GdBi (Fm-3m): theory against experiment

Lattice constant a
- calculated, DFT (PBEsol): 6.293 Å
- experiment: 6.32 Å (rock salt)
- experiment: 6.3 Å
- experiment: 6.295 Å
- experiment: 6.311 Å (NaCl type)